According to vdW-DF-C09, PbGe2Si5 [I-42m] has a calculated smallest direct gap of 0.340 eV.

At the HSE06 level, CaPbTe2 [R-3m] shows a calculated smallest direct gap of 2.043 eV.

At the evGW@r2SCAN level, ordered Mg0.5Hg0.5Se0.75Te0.25 [P3m1] (+1% biaxial strain in the (0001) plane) shows a calculated smallest direct gap of 0.818 eV.

At the HSE06 level, Y6C3Se2S [C2/m] (+1% biaxial strain in the (001) plane) shows a calculated smallest direct gap of 0.886 eV.

At the HSE06 level, alpha-B [R-3m] (at 10 GPa) shows a calculated smallest direct gap of 2.298 eV. Experiment gives B (amorphous) a smallest direct gap of 2.08 eV (298 K, onset of direct absorption, tentative assignment, 0.37 um film, optical absorption).

According to HSE06, MgZn2O3 [I-4m2] (at 15 GPa) has a calculated smallest direct gap of 3.450 eV. Measurements on MgZn2O3 (alloy, P63mc) find a band gap of 3.99 eV (film, optical transmission).

According to mBEEF, Sn2PbSiO8 [Imm2] (on the lattice of Sn2GeSiO8) has a calculated smallest direct gap of 2.057 eV.

According to HSE06, ordered Cs0.5Na0.5H [R3m] has a calculated smallest direct gap of 3.589 eV, an elastic stiffness constant C11 of 24.21 GPa, an elastic stiffness constant C12 of 12.60 GPa, an elastic stiffness constant C13 of 3.18 GPa, an elastic stiffness constant C33 of 41.67 GPa and an elastic stiffness constant C44 of 2.67 GPa.

According to LC-ωPBE, Cd3Se2Te [C222] has a calculated smallest direct gap of 5.732 eV.

At the r2SCAN+SOC level, ordered Zn1.5Hg0.5WO4 [P1] shows a calculated smallest direct gap of 1.481 eV.

At the r2SCAN level, LiO4Cl [I-42m] shows a calculated smallest direct gap of 7.535 eV.

According to optB88-vdW, Al2SeSBr2 [P-1] has a calculated smallest direct gap of 3.264 eV.

According to HSE06, CsBrF2 [R-3m] (-1.5% biaxial strain in the (0001) plane) has a calculated smallest direct gap of 4.900 eV.

According to PBE0, ordered In0.25Ga0.75P0.75Sb0.25 [Pm] (+2.25% shear strain between [010] and [100]) has a calculated smallest direct gap of 1.233 eV, an E_strained − E_unstrained of 1.698 meV atom⁻¹ and a σ_shear of 1.022 GPa.

At the HISS level, Ba2Sn3O8 [C2/m] shows a calculated smallest direct gap of 5.452 eV, a directionally averaged hole effective mass (harmonic mean) of 1.841 m₀, a G_VRH of 42.59 GPa, a Hill Young's modulus E_H of 113.9 GPa, a Poisson's ratio (Voigt–Reuss–Hill average) of 0.337 and an isotropic aggregate V_P of 5.327 km/s.

At the HSEsol level, Mg5TeSe4 [Immm] shows a calculated smallest direct gap of 1.641 eV.